At the DFT-PBE level, an isolated sheet of MoW3Se8 (both in-plane lattice constants changed by +2%) shows an ionization potential of 5.3 eV.

At the MACE-MPA-0 (machine-learned potential) level, HgCd2S2Se [P3m1] shows a shear modulus (Hill average) of 12.85 GPa, a Young's modulus (Hill average) of 35.24 GPa, an elastic constant C11 of 68.10 GPa, an elastic constant C12 of 36.25 GPa, an elastic constant C13 of 32.35 GPa and an elastic constant C33 of 73.32 GPa.

At the DFT-PBEsol level, SnSi5C6 [#8] shows a hole mass (harmonic mean over directions) of 0.737 m_e.

At the optB86b-vdW level, an isolated sheet of CrOBr (both in-plane lattice constants changed by -3%) shows a hole mass (harmonic mean over directions) of 0.585 m_e and a largest spin moment on one atom of 2.806 μB.

At the HSEsol level, TiGeO4 [P21/c] (on the lattice of SnGeO4) shows a theoretical band gap of 2.8 eV.

According to WC, Ga6Al2P7As [#156] has a hole mass (harmonic mean over directions) of 0.312 m_e.

According to TPSS, PbCrO3 [Pm-3m] (remark: not the ground state) has a volume of 11 Å³/atom.

At the DFT-PBEsol level, MgGeN2 [#160] (biaxially strained by -0.75% in the (0001) plane) (remark: without LO-TO splitting) shows a highest zone-center phonon of 828 cm-1.

At the DFT-PBE level, LaLuO3 [#167] (remark: doubtful) shows an electron effective mass of 6.02 m_e.

According to SCAN, Pb5C3Ge2 [#156] has a formation energy of 1.1 eV/atom.

At the DFT-PBE level, MgZnO2 [#115] (biaxially strained by +1.2% in the (100) plane) shows a volume of 12 Å³/atom.

According to DFT-PBEsol, InGaS3 [#155] (biaxially strained by +1.6% in the (0001) plane) has a strain normal to the (0001) plane of -1.304 %.

According to DFT-PBEsol, ZrGe3O8 [Cmmm] has a bulk modulus of 219 GPa.

At the rVV10 level, TaNbC2 [#166] shows a theoretical band gap of 0.0 eV.

At the revPBE level, Hf6BSnSi [P-6] shows a theoretical band gap of 0.0 eV.

At the DFT-PBE level, PdNi3GeSi3 [#6] (+2% [010] uniaxial strain) shows a longest distance from Si to its first shell of neighbours of 2.685 Å and a mean transverse strain of -0.908 %.

According to DFT-PBEsol, B1 FeO (+3% [111] uniaxial strain) has a lattice constant a of 4.256 Å, a density of 6.196 g/cm³, a mean distance to the nearest neighbour of 2.128 Å, a shortest distance from Fe to its first shell of neighbours of 2.128 Å, a longest distance from Fe to its first shell of neighbours of 2.128 Å and a mean transverse strain of -1.264 %. In the lab, unstrained FeO (Fm-3m) shows a density of 5.74 g/cm³. In the lab, unstrained FeO (NaCl type (B1), Fm-3m) shows a = 4.29 Å (299 K).

At the PET-MAD-S 1.6 (machine-learned potential) level, Hf2Y [#166] shows a formation energy of 0.1 eV/atom.

According to DFT-PBE, PbHgSeTe [#123] (external pressure of 4 GPa) has a density of states within about 0.2 eV of the Fermi level of 0.236 states/eV per atom and a mean Fermi velocity of 7.505 10⁵ m/s.

According to DFT-r2SCAN, BaSnHf2O6 [Pmm2] (remark: doubtful) has a hole mass (harmonic mean over directions) of 2.095 m_e.

At the PBE0 level, Cu3In2GaSe6 [#115] (+1% (001) biaxial strain, out-of-plane dimension fixed) shows a theoretical smallest direct gap of 1.358 eV.

According to DFT-PBEsol, Fe [#225] (biaxially strained by +4.5% in the (110) plane) has a volume of 11 Å³/atom. Measurements on unstrained Fe (Fm-3m) find a volume of 11.58 Å³/atom (diffraction).

At the PET-OMat-S (machine-learned potential) level, Ru6MoSi6 [#191] (remark: without LO-TO splitting) shows a highest zone-center phonon of 495 cm-1.

According to PBE+D3, In5P4As [#160] has a volume of 27 Å³/atom.

According to DFT-PBEsol, Mn4Co4CN [#123] has a formation energy of 0.0 eV/atom.

According to PET-OMAD-S (machine-learned potential), Al2Ga2SbAs3 [#6] has a formation energy of -0.3 eV/atom.

According to PET-MAD-S 1.6 (machine-learned potential), K2ZnSiSe4 [#82] has an elastic constant C44 of 15.32 GPa, a Poisson's ratio (Hill average) of 0.318, a longitudinal speed of sound in a polycrystal of 3.486 km/s, a transverse speed of sound in a polycrystal of 1.803 km/s and an elastic Debye temperature of 198.0 K.

According to DFT-PBEsol, BSbO4 [#181] has an energy relative to the P3121 structure of 143.0 meV/atom.

According to DFT-PBEsol, CoPt [Pm-3m] (on the lattice of CoFe) has a magnetic moment of 0.7 μB/atom. Experimentally, unstrained CoPt (CuAu type, P4/mmm) has a saturation moment per atom of 1 μB (0 K, ordered state).

At the PET-OMat-S (machine-learned potential) level, InGa4PSb4 [#160] shows an elastic constant C44 of 23.47 GPa, a Poisson's ratio (Hill average) of 0.264, a Vickers hardness (empirical estimate) of 3.794 GPa, a longitudinal speed of sound in a polycrystal of 3.901 km/s, a transverse speed of sound in a polycrystal of 2.211 km/s and an elastic Debye temperature of 237.0 K.

At the DFT-PBEsol level, an isolated sheet of PbSnO2 (ε_xx = +1.5%, other strain components zero, x ∥ shortest lattice vector) shows a theoretical smallest direct gap of 2.554 eV.

According to PET-OMat-S (machine-learned potential), InAlSb2 [#46] has an energy relative to the F-43m order of -3.190 meV/atom.